Computed values

Q: What does LDA give for a 2D sheet of 3R-molybdenum diselenide [R3m] (4 layers)?
A: The computed lowest direct bandgap is 1.301 eV.
Experimentally, bulk MoSe2 (P63/mmc) has a smallest direct gap of 1.55 eV (single crystal, 300 K, A exciton transition energy, exciton binding not added, piezoreflectance).

Task: estimate the PBE result for the (110) surface of yttrium scandium nitride (YSc2N3) [I4/mmm] (9.3 Å film) (remark: doubtful: the gap is so narrow that the bands may be crossed or inverted).
Answer: computed lowest direct bandgap 0.024 eV

Q: What does HSE06@PBE give for a 2D sheet of ordered W0.5Mo0.5Te2 [C2/m] (1 layer)?
A: The computed lowest direct bandgap is 1.603 eV.

Q: What does HSE06+D3(BJ) give for the Li2ClF (110) surface [P4/mmm] (7.1 Å film)?
A: The computed lowest direct bandgap is 7.606 eV.

Q: What does PBE0@PBE give for a 2D sheet of ordered In0.5Ga0.5S0.25Se0.75 [Cm] (1 layer)?
A: The computed lowest direct bandgap is 3.308 eV.

Task: estimate the PBE result for Cu2O [Pn-3m].
Answer: computed lowest direct bandgap 0.452 eV
Experiment gives it a band gap of 2.0 eV (0 K).

Task: estimate the HSE06@PBE result for a 2D sheet of BiGaCS [R3m] (2 layers).
Answer: computed lowest direct bandgap 1.020 eV

Q: What does TPSS give for a sheet of BN [Fmm2] (5 layers)?
A: The computed lowest direct bandgap is 4.553 eV.
Measurements on BN (hexagonal (layered), P63/mmc) find a smallest direct gap of 6.42 eV (film, 300 K, photocurrent excitation spectroscopy).

Q: What does r2SCAN+rVV10 give for BiSbTe3 [R3m]?
A: The computed lowest direct bandgap is 0.235 eV.

Q: What does HSE06@PBE give for zinc blende aluminum phosphide [F-43m]?
A: The computed lowest direct bandgap is 3.942 eV.
Experimentally, it has a smallest direct gap of 3.6 eV (cubic, 4.2 K, at Γ point).

Q: What does HSE06@PBE give for the hexagonal cadmium telluride (10-10) surface (7.9 Å film)?
A: The computed lowest direct bandgap is 2.107 eV.
Measurements on CdTe (P63mc) find a band gap of 1.47 eV (film, UV-Vis absorption).

Task: estimate the BLYP result for the (100) surface of cobalt niobium oxide (CoNbO4) [C2/m] (5.8 Å film).
Answer: computed lowest direct bandgap 0.240 eV

Task: estimate the r2SCAN result for the (10-10) surface of PbSi5C6 [P31m] (14.4 Å film).
Answer: computed lowest direct bandgap 2.174 eV

Q: What does HSE06@PBE give for a (10-10) slab of ZnTe (zinc telluride) (about 11 Å thick, with S for the outermost Te)?
A: The computed lowest direct bandgap is 2.058 eV.

Q: What does PBE+D3(BJ) give for the ordered Mg0.6Zn0.4O (001) surface [Immm] (7.5 Å film)?
A: The computed lowest direct bandgap is 0.954 eV.

Q: What does PBE0@PBE give for a 2D sheet of 2H-tungsten ditelluride (2 layers)?
A: The computed lowest direct bandgap is 2.256 eV.